Simulation summary

[DFT (r2SCAN)] Pd3Zn in Pm-3m: volumetric mass density = 11.00 g/cm³, formation energy with respect to competing phases = 47 meV per atom, cohesive energy = 3.76 eV per atom, D(E_F) = 1.00 per eV per atom
[DFT (r2SCAN)] La2Mo3O12 in C2/c, monoclinic: volume per atom = 15.2 Å³ per atom; vs expt.: volume = 15.21 Å³/atom (diffraction)